Computed values

r2SCAN gives Ca_Y in YAgSe2 (P212121) (1/8 substitution) a lattice constant a of 4.237 Å, a lattice constant b of 6.802 Å, a lattice constant c of 13.87 Å, a mean distance from the doped site to its 6 nearest neighbours of 2.931 Å and a change in volume per atom of 0.133 %.
r2SCAN predicts that Pb_Rh in CuRhSiS4 (Imma) (1/4 substitution) has a lattice constant a of 6.911 Å, a lattice constant b of 7.115 Å, a lattice constant c of 9.845 Å, a mean distance from the doped site to its 6 nearest neighbours of 2.693 Å and a change in volume per atom of 4.790 %.
r2SCAN predicts that Co_Ge (site 1 of 2) in GeS2 (Fdd2) (1/12 substitution) has a lattice constant a of 11.81 Å, a lattice constant b of 22.77 Å, a lattice constant c of 7.016 Å, a mean distance from the doped site to its 4 nearest neighbours of 2.163 Å and a change in volume per atom of -6.259 %.
r2SCAN gives Au_Cu (site 3 of 4) in ordered Hf0.5Zr0.5Cu3 (Pmm2) (1/24 substitution) a lattice constant a of 4.442 Å, a lattice constant b of 5.661 Å, a lattice constant c of 4.528 Å, a mean distance from the doped site to its 12 nearest neighbours of 2.769 Å and a change in volume per atom of 1.415 %.
HSE06 predicts that Pt_Cd in wurtz-stannite Ag2CdSiS4 (1/4 substitution) has a lattice constant a of 7.737 Å, a lattice constant b of 6.920 Å, a lattice constant c of 6.656 Å, a mean distance from the doped site to its 4 nearest neighbours of 2.527 Å and a change in volume per atom of -1.083 %.
PBEsol gives Cu_Cr in Cr2GaC MAX phase (1/16 substitution) (remark: doubtful) a lattice constant a of 2.840 Å, a lattice constant c of 12.40 Å, a mean distance from the doped site to its 3 nearest neighbours of 2.056 Å and a change in volume per atom of 0.744 %.
r2SCAN gives Sc3HfC2S2 (P3m1) a lattice constant a of 3.428 Å, a lattice constant c of 11.95 Å, a density of 5.485 g/cm³, a mean distance to the nearest neighbour of 2.394 Å and a shortest distance between two atoms of 2.287 Å.
Experimentally, CdCN2 (R-3m) has a = 3.532, c = 14.555 Å (diffraction). r2SCAN predicts that CdCN2 (R-3m) has a lattice constant a of 3.547 Å, a lattice constant c of 14.55 Å, a density of 4.790 g/cm³, a mean distance to the nearest neighbour of 1.514 Å and a shortest distance between two atoms of 1.228 Å.
r2SCAN predicts that Cu substituting for Ni in MgNiSi (Pnma) (1 in 8) has a lattice constant a of 6.348 Å, a lattice constant b of 3.966 Å, a lattice constant c of 6.763 Å, a mean distance from the doped site to its 4 nearest neighbours of 2.397 Å and a change in volume per atom of 0.908 %.
r2SCAN predicts that Ga substituting for Al (next to 3 C) in Al6C3N2 (R-3m) (1 in 24) has a lattice constant a of 3.257 Å, a lattice constant c of 40.34 Å, a mean distance from the doped site to its 3 nearest neighbours of 1.933 Å and a change in volume per atom of 0.240 %.
r2SCAN predicts that Sn_In in MAX-phase Zr2InN (1/8 substitution) has a lattice constant a of 3.290 Å.
In the lab, HgO (montroydite, Pnma) shows a density of 11.211 g/cm³ (298 K, X-ray cell volume). r2SCAN+D3(BJ) predicts that HgO (C2/c) has a lattice constant a of 6.359 Å, a lattice constant b of 3.519 Å, a lattice constant c of 6.566 Å, a density of 11.07 g/cm³, a mean distance to the nearest neighbour of 2.060 Å and a mean distance from Hg to its 2 nearest neighbours of 2.060 Å.
r2SCAN gives Ge2Si7C3 (Cm) a lattice constant a of 13.21 Å, a lattice constant b of 3.447 Å, a lattice constant c of 8.238 Å, a density of 3.469 g/cm³, a mean distance to the nearest neighbour of 2.033 Å and a β of the conventional cell of 105.2 °.
r2SCAN predicts that Cu_Au in Ba2Pd4AuGe3 (P-4m2) (1/4 substitution) has a lattice constant a of 4.558 Å, a lattice constant c of 10.23 Å, a mean distance from the doped site to its 4 nearest neighbours of 2.572 Å and a change in volume per atom of -0.800 %.
When Ti3Sb (Pm-3n) is measured, a = 5.22 Å (A15). r2SCAN predicts that Ti3Sb (Pm-3n) has a lattice constant a of 5.207 Å.
r2SCAN predicts that MgNi3 (P63/mmc) has a lattice constant a of 5.153 Å, a lattice constant c of 4.127 Å, a density of 7.012 g/cm³, a mean distance to the nearest neighbour of 2.490 Å and a shortest distance between two atoms of 2.460 Å.
r2SCAN gives N_Se (3-fold site) in LaRh6Se8 (R-3) (1/16 substitution) a lattice constant a of 9.445 Å, a lattice constant c of 11.45 Å, a mean distance from the doped site to its 3 nearest neighbours of 2.012 Å and a change in volume per atom of -1.824 %.
r2SCAN predicts that La_Ti in CsCl-type TiRu (La doping level: 6.25%) has a lattice constant a of 3.098 Å, a mean distance from the doped site to its 8 nearest neighbours of 2.797 Å and a change in volume per atom of 3.129 %.
r2SCAN gives Ag_In in La3RuIn (R3c) (1/6 substitution) a lattice constant a of 8.197 Å, a lattice constant c of 15.58 Å, a mean distance from the doped site to its nearest neighbour of 3.016 Å and a change in volume per atom of -0.882 %.
r2SCAN gives ordered Ga0.875Al0.125P (Pm) a lattice constant a of 6.339 Å, a lattice constant b of 7.696 Å and a lattice constant c of 6.657 Å.
r2SCAN predicts that Co_Ir (4-fold site) in Y2Ir3PdGa4 (C222) (1/9 substitution) has a lattice constant a of 5.833 Å, a lattice constant b of 5.835 Å, a lattice constant c of 10.45 Å, a mean distance from the doped site to its 4 nearest neighbours of 2.390 Å and a change in volume per atom of -0.883 %.
HSE06 gives Ni_Si in orthorhombic BeSiN2 (Pna21) (1/8 substitution) a lattice constant a of 4.995 Å, a lattice constant b of 5.707 Å, a lattice constant c of 4.690 Å, a mean distance from the doped site to its 4 nearest neighbours of 1.846 Å and a change in volume per atom of 0.925 %.
r2SCAN gives Sb substituting for Ge (9-fold site) in Sr5Ge3 (I4/mcm) (1 in 12) a lattice constant a of 8.183 Å, a lattice constant c of 15.86 Å, a mean distance from the doped site to its nearest neighbour of 2.723 Å and a change in volume per atom of 1.023 %.
r2SCAN gives ScNiAl2 (Cmcm) a lattice constant a of 3.988 Å, a lattice constant b of 9.504 Å, a lattice constant c of 6.656 Å, a density of 4.150 g/cm³, a mean distance to the nearest neighbour of 2.468 Å and a shortest distance between two atoms of 2.415 Å.